{"compound": "SrGeV2O8", "space_group": "P-3, No. 147", "method": "DFT-HSE06", "calculated Eg^dir [eV]": 4.90, "calculated SOC-corrected band gap [eV]": 4.81}
{"compound": "double perovskite Ba2CoWO6", "method": "GW (G₀W₀@r2SCAN)", "calculated Eg^dir [eV]": 2.64, "calculated SOC-corrected band gap [eV]": 2.33, "quasiparticle renormalization factor Z at the VBM": 0.64, "QP weight at the CBM": 0.67, "lab value": "optical gap 2.6 eV (single crystal, surface photovoltage at room temperature)"}
{"compound": "MnTi3Sb2(PO4)6", "space_group": "P1, No. 1", "method": "DFT-HSE06", "calculated Eg^dir [eV]": 1.44, "calculated SOC-corrected band gap [eV]": 1.44}
{"compound": "Bi4CoS7", "space_group": "C2/m, No. 12", "method": "DFT-HSE06", "calculated Eg^dir [eV]": 1.80}
{"compound": "LiLaEuS3", "space_group": "C2/m, No. 12", "method": "DFT-HSE06", "calculated Eg^dir [eV]": 0.91}
{"compound": "RbPu(CO3)2", "space_group": "C2/c, No. 15", "method": "DFT-HSE06", "calculated Eg^dir [eV]": 3.63}
{"compound": "Fe3O4", "space_group": "P2/m, No. 10", "method": "DFT-HSE06", "calculated Eg^dir [eV]": 1.14}
{"compound": "TiVO4", "space_group": "C2221", "method": "r2SCAN+U", "calculated Eg^dir [eV]": 0.14}
{"compound": "Li2ZnMn3O8", "space_group": "P213", "method": "r2SCAN+U", "calculated Eg^dir [eV]": 2.29}
{"compound": "Cs2RbAs2", "space_group": "C2/c", "method": "DFT-HSE06", "calculated Eg^dir [eV]": 0.49}
{"compound": "RaSrF4", "space_group": "I41/amd", "method": "DFT-r2SCAN", "calculated Eg^dir [eV]": 7.04, "calculated SOC-corrected band gap [eV]": 6.63}
{"compound": "CuMg2InS4", "space_group": "I-42m", "method": "DFT-HSE06", "calculated Eg^dir [eV]": 2.41, "calculated SOC-corrected band gap [eV]": 2.38}
{"compound": "BiScO4", "space_group": "Cmmm, No. 65", "method": "DFT-HSE06", "calculated Eg^dir [eV]": 1.75, "calculated SOC-corrected band gap [eV]": 1.80, "calculated lowest direct bandgap including spin-orbit interaction [eV]": 1.80}
{"compound": "C13H13N3O3", "space_group": "P-1, No. 2", "method": "DFT-HSE06", "calculated Eg^dir [eV]": 2.02, "calculated SOC-corrected band gap [eV]": 2.00}
{"compound": "K2NiCl2F2", "space_group": "C2/m, No. 12", "method": "DFT-HSE06", "calculated Eg^dir [eV]": 5.31}
{"compound": "Rb2Al2Si3O10", "space_group": "Fdd2, No. 43", "method": "DFT-HSE06", "calculated Eg^dir [eV]": 6.52, "calculated SOC-corrected band gap [eV]": 6.52}
{"compound": "RbSnH", "space_group": "P21/m", "method": "r2SCAN+rVV10", "calculated Eg^dir [eV]": 0.80, "calculated SOC-corrected band gap [eV]": 0.73}
{"compound": "KCdCl2F", "space_group": "P2_1/m, No. 11", "method": "DFT-HSE06", "calculated Eg^dir [eV]": 5.29, "calculated SOC-corrected band gap [eV]": 5.12}
{"compound": "NaGa(SeO3)2", "space_group": "Pnma, No. 62", "method": "DFT-HSE06", "calculated Eg^dir [eV]": 5.05, "calculated SOC-corrected band gap [eV]": 5.04}
{"compound": "C16H13BrN2O4S", "space_group": "P-1, No. 2", "method": "DFT-HSE06", "calculated Eg^dir [eV]": 2.93, "calculated SOC-corrected band gap [eV]": 2.88}
{"compound": "Tl2SeBr2Cl4", "space_group": "I4/mmm", "method": "r2SCAN+rVV10", "calculated Eg^dir [eV]": 2.40, "calculated SOC-corrected band gap [eV]": 2.07}
{"compound": "MoF5", "space_group": "Pbcm, No. 57", "method": "DFT-HSE06", "calculated Eg^dir [eV]": 2.48}
{"compound": "LiZrPtAl", "space_group": "F-43m, No. 216", "method": "DFT-HSE06", "calculated Eg^dir [eV]": 2.21, "calculated SOC-corrected band gap [eV]": 1.73, "calculated lowest direct bandgap including spin-orbit interaction [eV]": 2.13}
{"compound": "Mg6Bi2PN", "space_group": "Fm-3m, No. 225", "method": "DFT-HSE06", "calculated Eg^dir [eV]": 0.97, "calculated SOC-corrected band gap [eV]": 0.55, "calculated lowest direct bandgap including spin-orbit interaction [eV]": 0.55}